At the mBEEF level, In2K3Br5 [I4/mmm, No. 139] shows an energy of formation of -1.54 eV/atom.

According to PET-OMat-S (machine-learned potential), Pd4CoFeTa2 [Cmmm, No. 65] has a bulk modulus of 169 GPa.

At the r2SCAN+D3(BJ) level, CO2 [P42/mnm] (at 6 GPa) shows a lowest optical phonon at the zone centre (negative if imaginary) of 159.6 cm⁻¹.

At the PBEsol level, CuLaS2 [P3m1, No. 156] (shear strain of +2.25% between the [0001] and [1-100] directions) shows an energy relative to the unstrained cell of 0.740 meV/atom and a shear stress of 0.491 GPa.

According to r2SCAN, Ga2HgSc3 [P4/mmm, No. 123] has a density of states within about 0.2 eV of the Fermi level of 0.556 states/eV per atom.

According to HSE06, Zn5CdS4Se2 [P3m1, No. 156] (shear strain of +4.5% between the [0001] and [11-20] directions) has a theoretical band gap of 2.43 eV.

At the PBEsol level, RbKP2F8 [C2] (on the lattice of RbKAs2F8) (remark: without LO-TO splitting) shows a top optical phonon of 782 cm-1.

According to PBEsol, lanthanum trialuminide [Pmmn, No. 59] has an electron-phonon coupling constant λ of 0.378 and an electrons' mean free path at 300 K of 8.017 nm.

According to DD-r2SCANH+SOC, WCd2MgO6 [R3, No. 146] (shear strain of +4.5% between the [0001] and [11-20] directions) has a theoretical smallest direct gap of 4.754 eV.

According to r2SCAN, RuWVTa [P4mm, No. 99] (uniaxial strain ε = -4.5% along [110]) has a mean transverse strain of 1.647 %.

At the r2SCAN level, RhRuFeGe [F-43m, No. 216] shows an energy of formation of -0.32 eV/atom.

According to PET-OMAD-S (machine-learned potential), gallium phosphide has a shear modulus (Hill average) of 45.11 GPa, a Young's modulus (Hill average) of 113.6 GPa, an elastic constant C11 of 119.0 GPa, an elastic constant C12 of 58.15 GPa, an elastic constant C44 of 58.75 GPa and a Poisson's ratio (Hill average) of 0.259. In experiments on it, the shear modulus is 58 GPa (zincblende, isotropic polycrystal average), the Young's modulus is 140 GPa, the C11 is 141 GPa, the C12 is 62.03 GPa, the C44 is 70.33 GPa (single crystal, 300 K) and the Poisson's ratio is 0.31 (single crystal).

At the PET-MAD-S 1.6 (machine-learned potential) level, Cu4Au [I4/mmm, No. 139] shows an energy of formation of 0.01 eV/atom.

At the r2SCAN level, GaPd2La [R-3m, No. 166] shows a volume of 20.7 Å³/atom.

At the r2SCAN level, magnesite (magnesium carbonate) shows a lowest optical phonon at the zone centre (negative if imaginary) of 222.7 cm⁻¹, a mean lattice thermal conductivity at 300 K of 18.39 W/(m K), a lattice thermal conductivity across the c axis at 300 K of 18.42 W/(m K), a lattice thermal conductivity along the c axis at 300 K of 18.31 W/(m K) and a mean lattice thermal conductivity at 300 K with a single isotope of each element of 18.88 W/(m K). In experiments on it, the thermal conductivity is 5.83 W/(m K) (magnesite), the thermal conductivity is 5.83 W/(m K) (magnesite, polycrystal, 298 K, average over crystal orientations) and the thermal conductivity is 5.82 W/(m K) (magnesite, 298 K, natural).

At the HSE06 level, monoclinic gallium(III) selenide (+4.5% (010) biaxial strain) shows a theoretical smallest direct gap of 1.873 eV. When unstrained Ga2Se3 (Cc) is measured, the band gap is 2.28 eV (optical absorption edge).

According to WC, VRbCl3 [P63/mmc, No. 194] (remark: not the ground state) has a net moment of 0.60 μB/atom.

According to PBEsol, CrRbS2 [R3m, No. 160] ((10-10) in-plane biaxial strain of +2%, no out-of-plane cell relaxation) has a lowest optical phonon at the zone centre (negative if imaginary) of 76.96 cm⁻¹.

According to PBEsol, LaRuIrGa2 [I-4m2] has an elastic constant C33 of 176.9 GPa, an elastic constant C44 of 31.92 GPa, a Drude plasma energy (mean over directions) of 2.902 eV, a Drude plasma energy (in the basal plane) of 2.785 eV, a Drude plasma energy (along c) of 3.123 eV and a resistivity times mean free path, ρλ (mean over directions) of 23.74 10⁻¹⁶ Ω m².

According to r2SCAN, CdNaRbO2 [C2/m, No. 12] has a static permittivity of 12.0.

According to PET-OMat-S (machine-learned potential), ZrSi2CGe2 [Imm2, No. 44] (-1.5% (100) biaxial strain) (remark: without LO-TO splitting) has a top optical phonon of 702 cm-1.

According to HSE06, ScZrTi2P2 [I4mm] has a bulk modulus of 146 GPa.

According to GW (G0W0@r2SCAN), Cu3In3SiSe8 [P-4] has a theoretical band gap of 0.93 eV.

At the r2SCAN level, PbCuF6 [R-3, No. 148] shows a density of states within about 0.2 eV of the Fermi level of 0.345 states/eV per atom, a spin polarisation near the Fermi level of -99.66 % and a largest spin moment on one atom of 0.867 μB.

At the HSE06 level, BiCu2LaO2Se2 [P4mm, No. 99] (+1.5% (100) biaxial strain) shows a theoretical smallest direct gap of 0.907 eV, an energy relative to the unstrained cell of 3.580 meV/atom and a mean in-plane stress, positive in tension of 2.108 GPa.

At the PET-OMat-S (machine-learned potential) level, Cu4ZrMg [F-43m, No. 216] shows a longitudinal speed of sound in a polycrystal of 4.953 km/s, a transverse speed of sound in a polycrystal of 2.636 km/s and an elastic Debye temperature of 358.9 K.

At the r2SCAN level, ordered Ti2BiSb0.5As2.5 [Pm, No. 6] shows a density of 7.903 g/cm³, a mean distance to the nearest neighbour of 2.691 Å, a lattice constant a of 6.345 Å, a lattice constant b of 5.762 Å, a lattice constant c of 6.356 Å and a β of the conventional cell of 91.33 °.

At the PET-OMat-S (machine-learned potential) level, GaAg2Pd [Fmmm, No. 69] shows an energy of formation of -0.21 eV/atom.

At the optPBE-vdW level, Pd2Mg5Sr [Immm, No. 71] shows a density of states within about 0.4 eV of the Fermi level of 0.484 states/eV per atom.

At the TASK level, Hg4ZnMgSe4Te2 [Cm, No. 8] (at 2 GPa) shows a theoretical smallest direct gap of 0.893 eV.

According to PBEsol, VRh2Cu [Ama2] (on the lattice of VRh2Pt) has a density of states within about 0.2 eV of the Fermi level of 0.604 states/eV per atom.

At the HISS level, MgV2O5 [Cmcm] shows a net moment of 0.25 μB/atom.